Simulation summary

| compound | space group | system | theory | remark | theoretical band-gap energy [eV] | experiment |
|---|---|---|---|---|---|---|
| BeAl$_2$Te$_3$Se | P1 | - | HISS | - | 2.71 | - |
| CsKIn$_2$O$_2$ | Cm | +1.2% shear strain between [001] and [010] | AM05 | - | 0.73 | - |
| NaLiBe$_2$P$_2$ | P-3m1 | - | DFT-r2SCAN | - | 1.85 | - |
| RuMnTe$_4$ | P2/m | - | rVV10 | - | 0.00 | - |
| CaMg$_2$H$_6$ | P4/mmm | +2.4% biaxial strain in the (110) plane | DD-RSH-CAM | - | 4.62 | - |
| LaAgSi$_2$ | Cmcm | - | DFT-HSE06 | - | 0.00 | - |
| PbSnSeTe | C2/m | - | DFT (LDA) | doubtful: the gap is so narrow that the bands may be crossed or inverted | 0.08 | - |
| AlWO$_4$ | Cmmm | - | DFT-HSE06 | - | 0.00 | - |
| K$_2$In$_2$PbSn | P4mm | - | DFT-HSE06 | - | 0.00 | - |
| RbLaSe2 | P-3m1 | - | DFT-HSE06 | - | 3.12 | - |
| TaRu$_2$ | P6$_3$/mmc | - | r2SCAN+SOC | - | 0.00 | - |
| tantalum arsenide (TaAs) | P-62m | - | HSEsol | - | 0.00 | - |
| ordered In$_{0.25}$Ga$_{0.75}$P | P3m1 | -1.2% biaxial strain in the (10-10) plane | DFT-HSE06 | - | 1.57 | - |
| zinc sulfide (ZnS) | R3m | on the lattice of ZnSe | DFT (LDA) | - | 1.67 | unstrained ZnS (β, zincblende, F-43m): band gap 3.84 eV |
| PtPdSe$_4$ | C2/m | +0.75% biaxial strain in the (100) plane | vdW-DF-cx | - | 0.00 | - |
| ordered Sn$_{0.25}$Ge$_{0.75}$S | Pm | +2.4% biaxial strain in the (001) plane, other dimensions held | GW (G₀W₀@HSE06) | - | 1.88 | Sn0.25Ge0.75S (Pnma): band gap 1.4 eV (nanostructure, diffuse reflectance) |